Calculations on Ca$_{4}$P$_{2}$HBr (No. 166) with PET-OMat-S+D3(BJ) (machine-learned potential) yield an elastic stiffness constant C$_{44}$ of 28.25 GPa, a Poisson's ratio ν$_{H}$ in the Hill approximation of 0.238, a longitudinal wave velocity of the polycrystalline aggregate of 4.786 km s⁻¹, a shear sound speed (polycrystalline) of 2.806 km s⁻¹ and a Debye temperature from elastic constants of 325.0 K.
Calculations on C4H7BrINS2 (Cc) (-4.5% uniaxial strain along [100]) with rVV10 yield a cell volume per atom of 13.8 Å3/atom. In experiments on unstrained C4H7BrINS2 (Cc), the volume is 14.56 Å³/atom (293 K, diffraction).
Calculations on C$_{32}$H$_{34}$N$_{2}$O$_{2}$Se$_{2}$ (No. 2) with rVV10 yield a cell volume per atom of 9.0 Å3/atom.
Calculations on AlB$_{4}$NP$_{4}$ (No. 160) with HISS yield a cell volume per atom of 11.8 Å3/atom.